PET-OMAD-S (machine-learned potential) predicts that La4Y3AlO12 in P-1 (+1.2% biaxial strain in the (100) plane) has a volume per atom of 14 Å^3/atom. DFT (PBEsol) gives ZnNbVO6 in Cm (ε_[100] = -1%, uniaxial) (remark: doubtful) an effective mass of electrons of 2.36 m0. r²SCAN+D3(BJ) predicts that N in Cmcm (at p = 1.5 GPa) has a computed band gap of 7.1 eV. In the lab, N2 (Pa-3) shows an optical gap of 8.5 eV (film, 6 K, VUV absorption). optB86b-vdW gives RhCo6Al in P-6m2 (remark: doubtful: it includes the strain energy of another functional's geometry) a formation energy per atom of -0.1 eV per atom. rVV10 predicts that FeV2TeO5 in Cm has a calculated density of 5.741 g cm⁻³, an average distance from each atom to its closest neighbor of 1.989 Å, an a of 13.17 Å, a length of lattice vector b of 2.894 Å, a lattice constant c of 5.892 Å and a conventional unit cell angle β of 109.7 deg. DFT (PBEsol) gives TiRuCu in I4mm (remark: without LO-TO splitting) a highest optical phonon frequency at Γ of 282 cm-1. EAM (force field) predicts that Co3Pt2Cu in C2/m (-1.5% equibiaxial strain in (001)) has a volume per atom of 12 Å^3/atom. HSE06+D3 predicts that LiH3O2 in C2/m (-1.5% equibiaxial strain in (001)) has a volume per atom of 7 Å^3/atom. In experiments on unstrained LiH3O2 (C2/m), the volume is 7.59 Å³/atom (diffraction). PET-MAD-S 1.6+D3(BJ) (machine-learned potential) gives LiH2I in P21/m (-0.75% equibiaxial strain in (001)) a volume per atom of 19 Å^3/atom. DFT (r2SCAN) predicts that Pt2CoPdNi4Si4 in Amm2 (+0.5% equibiaxial strain in (001)) has an a of 3.505 Å, a length of lattice vector b of 7.025 Å, a lattice constant c of 11.97 Å, a calculated density of 10.17 g cm⁻³, an average distance from each atom to its closest neighbor of 2.289 Å and a smallest first-neighbour distance of platinum of 2.334 Å. hybrid DFT (HSE06) gives paraelectric LiTaO3 (under +6.75% shear between [0001] and [1-100]) a computed min. direct gap of 4.754 eV, an E_strain of 18.85 meV per atom and a shearing stress (τ) of 8.401 GPa. Experiment gives unstrained LiTaO3 (R3c) a smallest direct gap of 4.9 eV (298 K). rVV10 gives C2P2Te3 in Pnma (remark: doubtful: the gap is so narrow that the bands may be inverted) an effective mass of electrons of 0.39 m0. MVS gives Zr2VS4Se2 in Cm a DOS near EF (about ±0.2 eV) of 0.431 states/eV per atom, a near-EF spin polarization of 97.68 % and a largest local magnetic moment (spin contribution) of 1.255 Bohr magnetons. DFT (r2SCAN) predicts that Hf2CN in Pmm2 has a volume per atom of 12 Å^3/atom. PET-OMat-S (machine-learned potential) predicts that In3Al2Sb4As in Imm2 has a ΘD (elastic) of 223.7 K. PBEsol+DMFT predicts that Ni2Al3 in P63/mmc (at p = 6 GPa) has a max. long-lived d moment (PM state) of 0.027 Bohr magnetons, a largest equal-time local magnetic moment of any d shell of 0.919 Bohr magnetons and a quasiparticle mass enhancement 1/Z of 1.080. DFT (PBEsol) predicts that Gd6GeTe3Se2 in C2/m (remark: not the ground state) has a calculated density of 8.072 g cm⁻³, an average distance from each atom to its closest neighbor of 2.920 Å, an a of 7.261 Å, a length of lattice vector b of 12.57 Å, a lattice constant c of 7.421 Å and a conventional unit cell angle β of 109.0 deg. HSE12s gives orthorhombic perovskite YScO3 (-3% strain along the [001] axis, no transverse cell relaxation) a computed band gap of 6.8 eV. Experimentally, YScO3 (phase not stated) has a band gap of 5.8 eV (film, co-sputtered on Ge). DFT (r2SCAN) predicts that Hf2TiWC4 in C2/m has a calculated density of 11.75 g cm⁻³, an average distance from each atom to its closest neighbor of 2.213 Å, an a of 10.52 Å, a length of lattice vector b of 3.168 Å, a lattice constant c of 5.484 Å and a conventional unit cell angle β of 100.2 deg. PET-OMat-S (machine-learned potential) predicts that LaSm3N4 in Pm-3m (ε_[110] = -3.6%, uniaxial) has an E_strain of 15.89 meV per atom and an axial stress under uniaxial loading (tensile positive) of -8.538 GPa. HSE12s gives Y2PdAu3Ga4 in P-4m2 (cell parameters taken from Y2PdCu3Ga4) a DOS near EF (about ±0.2 eV) of 0.381 states/eV per atom. DFT (r2SCAN) predicts that Mg3La3Pt2Pd in P-62m (-1% equibiaxial strain in (0001)) has an a of 7.626 Å, a lattice constant c of 4.188 Å, a calculated density of 7.764 g cm⁻³, an average distance from each atom to its closest neighbor of 2.923 Å, a smallest first-neighbour distance of magnesium of 2.759 Å and a distance from Mg to its farthest first-shell neighbor of 3.478 Å. SCAN gives NbAlMo6 in P4/mmm a DOS near EF (about ±0.2 eV) of 0.826 states/eV per atom. PET-MAD-S 1.6 (machine-learned potential) predicts that Ta11Mo in Immm has a formation energy per atom of 0.0 eV per atom.